Calculated properties

Task: estimate the LAK result for YPt2Sn (space group P63/mmc) (+3% uniaxial strain along [1-100]).
Answer: calculated Eg 0.0 eV

In the lab, unstrained InTe (Fm-3m) shows a volume of 29.22 Å³/atom (diffraction).
Q: What does r²SCAN+D3(BJ) give for InTe (space group Fm-3m) (+1% uniaxial strain along [110])?
A: The volume per atom is 29 A^3/atom.